DFT results

We ran rigid-ion Morse (force field) on CoZnO2 in Cm (-1% biaxial strain in the (001) plane) and found that its volume per atom is 11.7 A^3/atom.
We ran PET-OMat-S (machine-learned potential) on GaAl2As2Sb in P3m1 and found that its volume per atom is 25.8 A^3/atom.
We ran PET-OMat-S (machine-learned potential) on sigma-Ni2P2O7 in P21/c (+2% biaxial strain in the (001) plane) (remark: not the ground state) and found that its volume per atom is 10.9 A^3/atom. In the lab, unstrained Ni2P2O7 (P21/c) shows a volume of 10.42 Å³/atom (diffraction).
We ran PET-OMAD-S (machine-learned potential) on Hf2PbBaO6 in P4/mmm and found that its volume per atom is 14.1 A^3/atom.
When alpha-CdSO4 in Pmn21 is calculated with DFT-PBE, the volume per atom is 13.1 A^3/atom. Measurements on it find a volume of 12.12 Å³/atom (diffraction).
We ran DFT-PBE on TaGeSi in P3212 and found that its volume per atom is 15.5 A^3/atom.
When PbSi4C5 in I-4 is calculated with DFT-PBEsol, the volume per atom is 11.5 A^3/atom.
We ran PET-MAD-S 1.6 (machine-learned potential) on MgZnO2 in Pmc21 (+1% uniaxial strain along [100]) and found that its volume per atom is 11.8 A^3/atom.
We ran GFN1-xTB (tight binding) on wurtzite gallium monoarsenide (+1% biaxial strain in the (10-10) plane) and found that its volume per atom is 24.4 A^3/atom. Experimentally, unstrained GaAs (F-43m) has a volume of 22.59 Å³/atom (diffraction).
We ran DFT-PBEsol on ordered ZnS0.5Se0.5 in P3m1 (+2.4% biaxial strain in the (0001) plane) and found that its volume per atom is 21.5 A^3/atom.
When Hg2AsF in R-3m (at 10 GPa) is calculated with PET-OMat-S (machine-learned potential) (remark: doubtful: it relaxed to a cell whose proportions differ from the given one's by over 8%), the volume per atom is 17.3 A^3/atom.
When ordered W0.5Mo0.5SeTe in P-6m2 is calculated with vdW-DF-C09, the volume per atom is 22.4 A^3/atom.
When HfZr4TiN6 in Cm (-2.4% biaxial strain in the (100) plane) is calculated with DFT-PBE, the volume per atom is 11.4 A^3/atom.
We ran DFT-PBE on Nb7ZrN8 in C2/m (-1% biaxial strain in the (010) plane) and found that its volume per atom is 10.8 A^3/atom.
We ran PET-OMAD-S (machine-learned potential) on AlNaTe2 in I4/mcm (-0.5% biaxial strain in the (001) plane) and found that its volume per atom is 27.8 A^3/atom.
We ran RPBE on ThCr2Si2-type Cu2BaS2 (-2% uniaxial strain along [100]) and found that its volume per atom is 20.1 A^3/atom. Measurements on unstrained Cu2BaS2 (Pnma) find a volume of 19.67 Å³/atom (diffraction).
We ran DFT-PBE on Co3Rh in Cmmm and found that its volume per atom is 11.9 A^3/atom.
When Sr2AlTaO6 in P4/mmm (+2% biaxial strain in the (001) plane) is calculated with DFT-PBEsol, the volume per atom is 12.3 A^3/atom.
We ran DFT-PBE on Nb2MoRu9 in P4/mmm (at 2 GPa) and found that its volume per atom is 14.5 A^3/atom.
When ordered TiS0.5Se1.5 in P-3m1 (P-3m1 order with 25% unlike pairs) is calculated with PBE+D3(BJ), the volume per atom is 19.9 A^3/atom.
We ran PET-MAD-S 1.6 (machine-learned potential) on scandium in R-3m (+1% biaxial strain in the (0001) plane) and found that its volume per atom is 25.7 A^3/atom. Measurements on unstrained Sc (P63/mmc) find a volume of 24.97 Å³/atom (diffraction).
When HfAl2CaO6 in R32 is calculated with DFT-PBE, the volume per atom is 10.1 A^3/atom.
When Cu6PtRh in P-6m2 (-2% biaxial strain in the (10-10) plane) is calculated with SevenNet-l3i5 (machine-learned potential), the volume per atom is 12.5 A^3/atom.
When SiO2 in Pccn is calculated with PET-OMAD-S+D3(BJ) (machine-learned potential), the volume per atom is 13.6 A^3/atom. As measured, SiO2 (P3221) has a volume of 12.56 Å³/atom (298 K, diffraction).
When WTiZrN3 in P3m1 is calculated with MACE-MPA-0 (machine-learned potential), the volume per atom is 10.7 A^3/atom.
When Fe6NbGe6 in P6/mmm is calculated with PET-OMat-S (machine-learned potential), the volume per atom is 13.5 A^3/atom. Measurements on Fe6NbGe6 (P6/mmm) find a volume of 13.40 Å³/atom (diffraction).
We ran DFT-PBEsol on zinc monoxide in F-43m and found that its volume per atom is 11.8 A^3/atom. In experiments on ZnO (P63mc), the volume is 11.90 Å³/atom (293 K, diffraction).
When ScYAl2O6 in P-3m1 (-3% biaxial strain in the (0001) plane) is calculated with DFT-PBE, the volume per atom is 11.0 A^3/atom.
When scandium orthoniobate in P-4m2 is calculated with SevenNet-l3i5 (machine-learned potential), the volume per atom is 10.9 A^3/atom.
We ran PBE+U on ilmenite-type MnMgO3 and found that its volume per atom is 10.1 A^3/atom.
We ran DFT-r2SCAN on Mg3Si2GeAs6 in P31m and found that its volume per atom is 24.4 A^3/atom.
When PdNi3Ge4 in Pm (-0.8% uniaxial strain along [100]) is calculated with DFT-PBE, the volume per atom is 14.4 A^3/atom.